Computed values

When Ba2Hg3Sb2 (C2/m) is calculated with r2SCAN+rVV10, the volume is 31.4 Å³/atom.
We ran r2SCAN on Mg (P63/mmc) and found that its volume is 22.7 Å³/atom.
We ran r2SCAN on C1 Lu2 O5 (#63) and found that its volume is 11.5 Å³/atom.
We ran r2SCAN on Na3Cd2HfO6 (C2/m) and found that its volume is 12.7 Å³/atom.
We ran r2SCAN+rVV10 on Lu(ClO<sub>4</sub>)<sub>3</sub>·3H<sub>2</sub>O (#2) and found that its volume is 11.0 Å³/atom.
When Cu1 Pd1 Zn1 (#11) is calculated with r2SCAN, the volume is 13.3 Å³/atom.
We ran r2SCAN+U on Ca1 Mo1 O6 Sb1 (#15) and found that its volume is 13.3 Å³/atom.
We ran r2SCAN on In1 Ir1 Mg1 (#131) and found that its volume is 20.4 Å³/atom.
When Co1 Fe2 Pt2 (#12) is calculated with r2SCAN, the volume is 13.4 Å³/atom.
We ran r2SCAN on Nb3Au (Cmmm) and found that its volume is 17.7 Å³/atom. As measured, Nb3Au (Pm-3n) has a volume of 17.56 Å³/atom (diffraction).
When Bi1 Ca6 Ni2 (#71) is calculated with r2SCAN, the volume is 28.7 Å³/atom.
When Ca3 Pt3 Zn1 (#63) is calculated with r2SCAN, the volume is 21.7 Å³/atom.
We ran r2SCAN+rVV10 on C<sub>28</sub>H<sub>24</sub>Cd<sub>2</sub>N<sub>6</sub>O<sub>12</sub> (#2) and found that its volume is 9.6 Å³/atom.
We ran r2SCAN on In2 Sn1 Y1 (#119) and found that its volume is 25.0 Å³/atom.
When Ni3 Si1 Ta2 (#194) is calculated with r2SCAN, the volume is 12.8 Å³/atom.
We ran r2SCAN on Ag3 F8 Rh1 (#21) and found that its volume is 16.6 Å³/atom.
When C13H14N2O4S2 (P21) is calculated with r2SCAN+rVV10, the volume is 9.6 Å³/atom.
We ran r2SCAN on U2PtAl3 (P63/mmc) and found that its volume is 18.6 Å³/atom.
We ran r2SCAN on B24 Ba3 La1 (#123) and found that its volume is 10.8 Å³/atom.
We ran r2SCAN on Ir1 Ni5 (#189) and found that its volume is 11.3 Å³/atom.
When Mg1 Nd1 Si2 (#141) is calculated with r2SCAN, the volume is 20.8 Å³/atom.
When Ba1 N1 Nb3 O7 (#8) is calculated with r2SCAN, the volume is 14.9 Å³/atom.
When La3 Pd1 Pt2 (#167) is calculated with r2SCAN, the volume is 26.8 Å³/atom.
When Cs5KF6 (C2/m) is calculated with r2SCAN, the volume is 25.7 Å³/atom.